Calculated properties

Compound & Space group & System & Theory & Remark & Result & measured \\
\hline
ordered PtGe0.5Si0.5 & #11 & using the Ni2GeSi cell parameters & PBEsol & - & average DOS within approximately ±0.2 eV of the Fermi level 0.214 states/eV per atom & - \\
CrMoRu6 & #25 & - & PET-OMat-S (machine-learned potential) & without LO-TO splitting & maximum zone-center phonon frequency (no LO-TO splitting) 234 1/cm & - \\
TaMoP2Cl2 & P-6m2 & at 2 GPa & vdW-DF & - & average DOS within approximately ±0.2 eV of the Fermi level 0.704 states/eV per atom & - \\
AgLi5AlSn & #160 & - & PBEsol & - & average volume per atom 16.8 A^3/atom & - \\
Pb5C4Ge & #160 & - & rev-vdW-DF2 & - & calculated band-gap energy 0.00 eV & - \\
B2 CoFe & Pm-3m & - & PBEsol & doubtful & Fermi-surface average of v_F 3.423 10⁵ m/s & - \\
ordered W0.75Mo0.25C & #38 & +2.25% uniaxial strain parallel to [100] & LAK & - & average DOS within approximately ±0.2 eV of the Fermi level 0.139 states/eV per atom & - \\
In4ScAlN6 & #156 & - & HSE06 & - & calculated minimum direct energy gap 1.720 eV & - \\
NbTi3O8 & P2/m & +1.5% shear strain between [010] and [001] & GFN1-xTB (tight binding) & doubtful: the cells may differ in a second way, such as a distortion that only some of them made, so their differences needn't come from the stated change & average DOS within approximately ±0.4 eV of the Fermi level 0.325 states/eV per atom; energy relative to the unstrained structure -1.517 meV atom⁻¹; shear stress σ_s 0.694 GPa & - \\
MoO3 (molybdic oxide) & - & sheet, +2.4% in-plane biaxial strain & revTPSS & - & ionisation energy 8.67 eV & - \\
In3Ga2AlP6 & Cm & - & LDA & - & effective mass of electrons 0.12 m₀ & - \\
CuF (cuprous fluoride) & #139 & - & PBEsol & - & ΔE_f -0.77 eV/atom & - \\
ZnGeN2 (zinc germanium nitride) & #160 & - & HSE06 & - & calculated minimum direct energy gap 0.327 eV & ZnGeN2 (beta-NaFeO2-type orthorhombic, Pna21): band gap 3.4 eV (powder, UV-vis diffuse reflectance) \\
Bi3Sb5 & Cm & Cm order with 58% unlike pairs & SevenNet-l3i5 (machine-learned potential) & - & bulk modulus K 39 GPa & - \\
AlGa2P2As & #119 & - & PET-OMAD-S (machine-learned potential) & - & average volume per atom 21.1 A^3/atom & - \\
W3VS7Se & #156 & (0001) biaxial strain, ε = +2.4% & PBE+D3(BJ) & - & average DOS within approximately ±0.4 eV of the Fermi level 0.172 states/eV per atom; spin polarization around the Fermi energy -27.51 %; maximum local spin moment 0.705 μ_B; energy relative to the unstrained structure 16.34 meV atom⁻¹; average in-plane normal stress (+ tensile, − compressive) 6.140 GPa & - \\
CdZrO3 & R3c & -3% uniaxial strain along [1-100] & PBEsol & - & mean lateral strain ε_lat 1.150 % & - \\
Ti2N2O & #36 & - & PBEsol & doubtful & hole conductivity effective mass (directional harmonic mean) 1.791 m₀ & - \\
Sc2O3 (scandium(III) oxide) & #167 & +2% uniaxial strain parallel to [0001] & PBEsol & without LO-TO splitting & maximum zone-center phonon frequency (no LO-TO splitting) 634 1/cm & unstrained Sc2O3 (Ia-3): highest zone-centre phonon 669 cm⁻¹ (powder, Raman) \\
CdRh2O4 spinel & - & using the ZnRh2O4 cell parameters & PBEsol & without LO-TO splitting & maximum zone-center phonon frequency (no LO-TO splitting) 699 1/cm & - \\
Zr2TaNbN4 & P-6m2 & +1.5% biaxial strain in the (11-20) plane & PBEsol & - & average volume per atom 11.3 A^3/atom & - \\
WMoS4 & P-6m2 & -1% biaxial strain in the (0001) plane & GFN1-xTB (tight binding) & doubtful: it relaxed to a cell whose proportions differ from the given one's by over 8% & energy relative to the unstrained structure 2.367 meV atom⁻¹; average in-plane normal stress (+ tensile, − compressive) -2.226 GPa & - \\
VSi5C6 & P-4m2 & at 2.5 GPa & revTPSS & - & calculated band-gap energy 0.00 eV & - \\
HInO2 & Pmn21 & - & PBE0@PBE & - & calculated minimum direct energy gap 3.953 eV & optical gap 3.7 eV (at an unstated temperature, by diffuse reflectance, on a powder) \\